When Zn3SeS2 (Cc) is calculated with G0W0 with spin-orbit coupling, the theoretical band gap is 3.32 eV. We ran r2SCAN on Cd₃PdSr₂ (Cm, no. 8) and found that its ΔE_f is -0.45 eV/atom. When the (010) surface of Sr2AuN (Cmcm) is calculated with r2SCAN, the E_surf is 0.53 J/m^2. We ran PBEsol on B2 CoFe and found that its phonon-limited resistivity along the most conductive direction at room temperature is 2.45 μΩ cm, its average current spin polarisation with electron–phonon scattering alone is 94 %, its magnitude of the mean phonon-limited current spin polarization is 94 % and its largest phonon-limited transport spin polarisation along any direction is 94 %. We ran r2SCAN on Ga₄Na (I4/mmm, no. 139) and found that its volume is 19.6 Å3/atom. In experiments on Ga4Na (I4/mmm), the volume is 19.96 Å³/atom (diffraction). When KBa2Bi2O7 (I4mm) is calculated with r2SCAN+rVV10, the ΔE_f is -1.97 eV/atom. We ran r2SCAN on Ni₃TeO₆ (R3, no. 146) (remark: the magnetic order is undecided) and found that its net spin moment is 0.00 Bohr magnetons per atom. We ran r2SCANh on ordered Mg₀.₅Hg₀.₅Sn₀.₅Si₀.₅P₂ (I4̄, no. 82) and found that its ΔE_f is -0.28 eV/atom. We ran G0W0@r2SCAN (with r2SCAN's spin-orbit coupling added) on CuPt-ordered InGaP2 (R3m) and found that its smallest vertical gap minus band gap by single-shot GW including spin-orbit effects is 0.00 eV. When TiAsTe (Immm, no. 71) is calculated with r2SCAN+D4, the ΔE_f is -0.79 eV/atom. We ran r2SCAN+rVV10 on In₄NiMg (021) (Cmcm, no. 63) (spin polarisation off) and found that its WF is 3.92 eV. We ran r2SCAN+U on FeZnF₄ (Cmmm, no. 65) and found that its bulk elastic modulus is 116 GPa. When Pd₂AgSe₃ (P3̄m1, no. 164) is calculated with r2SCAN, the κ-weighted median phonon MFP (r2SCAN, BTE, 300 K) is 9.2 nm and the four-phonon scattering rate of heat-carrying phonons normalized to their total rate at room temperature (Boltzmann equation, r2SCAN functional) is 17.4 %. When Li₂SiSe₃ (Cc, no. 9) is calculated with HSE06, the theoretical direct band gap is 3.59 eV. We ran r2SCAN+rVV10 on Tl₂Sb₃Te₆ (R3̄m, no. 166) and found that its spin polarization of the current (negative for minority spin) is 0.00 %, its rms group velocity of electrons at the Fermi energy is 3.63 10⁵ m/s, its smallest principal plasma frequency is 2.04 eV, its resistivity–mean free path product is 35.7 10⁻¹⁶ Ω m², its ρλ along the best axis is 32.0 10⁻¹⁶ Ω m² and its resistivity scaling figure of merit ρ_0 × λ (worst axis) is 46.2 10⁻¹⁶ Ω m². When the (310) surface of Sr3Hg2 (P4/mbm) is calculated with r2SCAN, the E_surf is 0.49 J/m^2. When Ta₂MnO₆ (P4₂/mnm, no. 136) is calculated with HSE06, the theoretical band gap is 3.12 eV. When MgSe2O5 (Pbcn) is calculated with r2SCAN, the κ-weighted median phonon MFP (r2SCAN, BTE, 300 K) is 27.5 nm and the four-phonon scattering rate of heat-carrying phonons normalized to their total rate at room temperature (Boltzmann equation, r2SCAN functional) is 11.9 %. When Ti2GeN (P63/mmc) is calculated with phonons alone in r2SCAN, at 300 K, the electron MFP at room temperature from r²SCAN is 5.7 nm. When CuZr₂Sb₃ (P2₁/m, no. 11) is calculated with r2SCAN+rVV10, the modulus of rigidity is 48 GPa and the Young's modulus is 122 GPa. When Ir₂Zr₃Dy (Fd3̄m, no. 227) (double counting: fixed, bands: r2scan, kelvin: 600) is calculated with r2SCAN+DMFT at 600 K with a fixed double counting, the change in resistivity ρ on lowering the assumed scattering rate from Γ to Γ/10 is 83 %. We ran r2SCAN on Hf3Zr (P63/mmc) and found that its crystallographic density D_x is 11.49 g/cm3, its energy above the convex hull of competing phases is 17 meV/atom, its cohesive energy of the solid is 6.19 eV/atom and its electronic density of states at the Fermi level N(E_F) is 0.63 per eV per atom. When M'-type TaYO₄ is calculated with perturbation theory (r2SCAN), the ε_inf specified in the AMSET settings is 4.3. When Zn₃BeNi₄ (P4/mmm, no. 123) is calculated with r2SCAN, the ΔE_f is -0.29 eV/atom.